Simulation summary

* Pr2O3(110) (Ia-3) on Ge(110) (Fd-3m): r2SCAN+rVV10 with HSE06 band edges (remark: 4f levels left out) valence band offset (Pr2O3 relative to Ge) -3.63 eV, conduction band offset (Pr2O3 relative to Ge) 0.747 eV
* 1L-MoSTe/1L-HfS2: r2SCAN+rVV10 with HSE06 band edges (remark: unreliable, as it has next to no gap) conduction band offset (MoSTe relative to HfS2) 1.16 eV
* Co2FeAl(110) (Fm-3m) on CdS(110) (F-43m): r2SCAN+rVV10 with HSE06 band edges (remark: this method failed a lab check: a barrier's change between two metals on one substrate) n-type Schottky barrier height -0.174 eV, p-type Schottky barrier height 2.28 eV
* Nb3Pt(100) (Pm-3n)/Cu(100) (Fm-3m) interface: r2SCAN+rVV10 separation work 4.06 J/m^2, closest atomic contact across the interface 2.54 Å, work function difference (Nb3Pt minus Cu) -0.0630 eV
* BiOF(001) (P4/nmm)/GaAs(100) (F-43m) interface: r2SCAN+rVV10 separation work 0.363 J/m^2, closest atomic contact across the interface 2.14 Å, interface dipole barrier -1.10 eV
* ZnSe(100) (F-43m) on Cu2CdGeSe4(001) (I-42m): r2SCAN+rVV10 with HSE06 band edges valence band offset (ZnSe relative to Cu2CdGeSe4) 0.0128 eV, conduction band offset (ZnSe relative to Cu2CdGeSe4) 1.53 eV
* Im-3m Mo(100) on I4/mcm Fe2B(001): r2SCAN+rVV10 separation work 5.15 J/m^2, closest atomic contact across the interface 2.06 Å, work function difference (Mo minus Fe2B) -1.57 eV
* In(101) (I4/mmm)/Ni3P(100) (I-4) interface, lattice match 3: r2SCAN+rVV10 separation work 2.38 J/m^2, closest atomic contact across the interface 2.59 Å, work function difference (In minus Ni3P) -0.798 eV
* Na2O(111)/Tl(0001) interface: r2SCAN+rVV10 (remark: this method failed a lab check: a work of adhesion's change between two substrates) ideal work of separation (W_sep) 0.430 J/m^2, min(W_sep, 2γ_metal) 0.427 J/m^2, θc 95.1 deg
* MgAg(110) (Pm-3m)/CdTe(110) (F-43m) interface: r2SCAN+rVV10 (remark: this method failed a lab check: work of separation) separation work 0.958 J/m^2
* R-3c TeO3(01-12) on F-43m BAs(110): r2SCAN+rVV10 with HSE06 band edges valence band offset (TeO3 relative to BAs) -2.36 eV, conduction band offset (TeO3 relative to BAs) -0.971 eV
* SiGe(110) (F-43m) on KZnF3(110) (Pm-3m): r2SCAN+rVV10 with HSE06 band edges valence band offset (SiGe relative to KZnF3) 4.43 eV, conduction band offset (SiGe relative to KZnF3) -0.939 eV
* WSeTe on WTe2: r2SCAN+rVV10 with HSE06 band edges conduction band offset (WSeTe relative to WTe2) 0.387 eV
* ZrO2 with a Mg3Cu overlayer: r²SCAN (remark: a learned potential made the glass) Φm,vac (separated metal slab) 3.53 eV
* skippenite (Bi2TeSe2) in R-3m: HSE theoretical energy band gap 1.25 eV [observed: Bi2TeSe2 (alloy, R-3m): band gap = 0.25 eV (ARPES at 10-80 K)]
* Bi2TeO5(100) (Aem2)/WS2(0001) (P63/mmc) interface: r2SCAN+rVV10 separation work 0.351 J/m^2, closest atomic contact across the interface 3.21 Å, interface dipole barrier 0.0384 eV
* InSe(0001) (R3m) on BaZnOS(011) (Cmcm): r2SCAN+rVV10 with HSE06 band edges valence band offset (InSe relative to BaZnOS) -0.577 eV, conduction band offset (InSe relative to BaZnOS) -2.83 eV
* Lu4Sr3O9 in R32, (01-12) facet: r²SCAN (remark: perhaps lowered by a distortion) surface energy σ 1.08 J/m^2
* WN(0001) (P-6m2) on MoS2(0001) (R3m): r2SCAN+rVV10 with HSE06 band edges (remark: this method failed a lab check: a barrier's change between two metals on one substrate) n-type Schottky barrier height 0.995 eV, p-type Schottky barrier height 0.416 eV
* CuCl(110) (F-43m) on ZnO(11-20) (P63mc): r2SCAN+rVV10 with HSE06 band edges valence band offset (CuCl relative to ZnO) 1.62 eV, conduction band offset (CuCl relative to ZnO) 1.46 eV
* WTeSe on PtSeTe: r2SCAN+rVV10 with HSE06 band edges conduction band offset (WTeSe relative to PtSeTe) -0.161 eV
* Mg(0001) (P63/mmc)/LaAlO3(0001) (R-3c) interface: r2SCAN+rVV10 (remark: this method failed a lab check: work of separation) separation work 0.669 J/m^2
* CoSn2(100) (I4/mcm)/MoO2(10-1) (P21/c) interface: r2SCAN+rVV10 separation work 0.979 J/m^2, closest atomic contact across the interface 2.08 Å, work function difference (CoSn2 minus MoO2) -0.432 eV
* MgHgSe2 in I-42d: HSE theoretical energy band gap 1.65 eV